Simulation summary

crystal	symmetry	method	volume [Å³ per atom]	experiment
Cu3VTe3Se	R3m	DFT-r2SCAN	24.7	-
Bi₆TeO₁₂	R-3	DFT-r2SCAN	15.7	-
Ca3PN	Pnma	DFT-HSE06	20.9	Ca3PN (Pm-3m): volume = 21.16 Å³/atom (diffraction)
lutetium copper sulfide LuCuS₂	P3m1	DFT-r2SCAN	19.4	LuCuS2 (Pnma): volume = 20.06 Å³/atom (diffraction)
intermetallic Y₂Co₃Al₉	Cmcm	DFT-r2SCAN	15.5	volume = 15.83 Å³/atom (diffraction)
intermetallic Li₂AgGa	F-43m	DFT-r2SCAN	15.2	-
lithium magnesium palladium antimonide LiMg₃Pd₄Sb₄	P-43m	DFT-r2SCAN	20.5	-
NaBCNH₃	P-3m1	DFT-HSE06	12.2	-
Bi4Ni3Se3	R-3m	DFT-r2SCAN	23.6	-
CsY4Se5	P-6m2	r²SCAN+rVV10	26.7	-
hafnium nickel phosphide HfNiP	P-6m2	DFT-r2SCAN	14.3	-
MnH₃AsO₆	P6₃	DFT-r2SCAN	8.9	-
NaYO2	R-3m	DFT-r2SCAN	13.8	NaYO2 (C2/c): volume = 13.62 Å³/atom (diffraction)
RbSbClF₅	Cmcm	DFT-PBEsol	21.1	-
CrVO4-type TlPO₄	-	r²SCAN+rVV10	12.9	volume = 12.73 Å³/atom (diffraction)
sodium indium selenide NaInSe₂	Fdd2	r²SCAN+rVV10	26.5	NaInSe2 (R-3m): volume = 23.79 Å³/atom (diffraction)
Ba₂(O₂)F₂	C2/m	DFT-r2SCAN	18.0	-
Bi2Sb2Br3Cl	Pm	r²SCAN+D4	34.0	-
technetium aluminum silicide Tc₂AlSi₂	I4/mmm	DFT-PBEsol	13.1	-
CdGeSb₂Br₄	P3m1	HSE06+D3	29.6	-
rock-salt HgTe	-	r²SCAN+rVV10	27.6	HgTe (F-43m): volume = 33.70 Å³/atom (diffraction)
thallium protactinium oxide TlPaO₄	P4/nbm	DFT-r2SCAN	13.3	-
MgCd2P2	P-3m1	r²SCAN+rVV10	20.3	-
antiperovskite Rb3AuO	Pm-3m	DFT-r2SCAN	33.4	volume = 33.29 Å³/atom (diffraction)